According to DFT (PBEsol), a neutral In antisite on the As site (InAs) in AlAsInSb [Pmmn, #59] (32-atom supercell, elemental reference states) has a formation energy of 0.15 eV. According to AM05, a neutral Sr vacancy in Sr2AuSb [P4/mmm] (32-atom cell, from the pure elements) (remark: doubtful: it includes the strain energy of another functional's geometry) has a formation energy of 2.92 eV. According to PET-MAD-S 1.6 (machine-learned potential), HfTa2Si2 [P4/mbm] has an elastic constant C44 of 108.8 GPa, a Poisson's ratio (Hill average) of 0.220, a longitudinal speed of sound in a polycrystal of 5.096 km/s, a transverse speed of sound in a polycrystal of 3.055 km/s and an elastic Debye temperature of 397.4 K. According to r2SCAN meta-GGA, a (100)-oriented film of Pt7Rh3 (t_film ≈ 14 Å, surface ∥ parent {110}_cubic) has a work function of 4.87 eV. At the BEEF-vdW level, Al3Co4Ga5 [P-43m, #215] shows a volume of 15.3 Å³ per atom. According to DFT-LDA, Re substituting for Ti in tetragonal SrTiO3 [I4/mcm] (1 in 8) (remark: doubtful: the moment doesn't fit the electron count, so bands are partly filled on this k-mesh) has a calculated widest gap near the Fermi level of 1.075 eV and a calculated gap between filled and empty levels of 0.000 eV. As measured, undoped SrTiO3 (perovskite, I4/mcm) has a band gap of 3.22 eV (single crystal, 8 K, photoluminescence). At the MACE-MPA-0 (machine-learned potential) level, W substituting for Ti in TiCuAl6 [P4/mmm] (1 in 4) shows a substitution energy of 1.29 eV. According to AM05, a neutral Rb vacancy in Rb2AgAuH6 [I4/mmm] (40-atom cell, from the pure elements) (remark: doubtful: it includes the strain energy of another functional's geometry) has a formation energy of 3.42 eV. At the r2SCAN meta-GGA level, the AgF6V (100) surface [C2/m, #12] (film thickness 11.8 Å) shows an electron affinity of 6.63 eV. According to r2SCAN meta-GGA, a neutral missing Cs atom (VCs) in BiCsNa2 [Pmmn, #59] (32-atom supercell, elemental reference states) has a formation energy of 1.89 eV. At the HSE06 hybrid DFT level, In3La3Pt2 [P-62m, #189] shows a calculated band gap of 0.00 eV. At the r2SCAN meta-GGA level, the Rb2Te5 (001) surface [C2/m, #12] (film thickness 10.2 Å) shows a calculated band gap of 0.76 eV.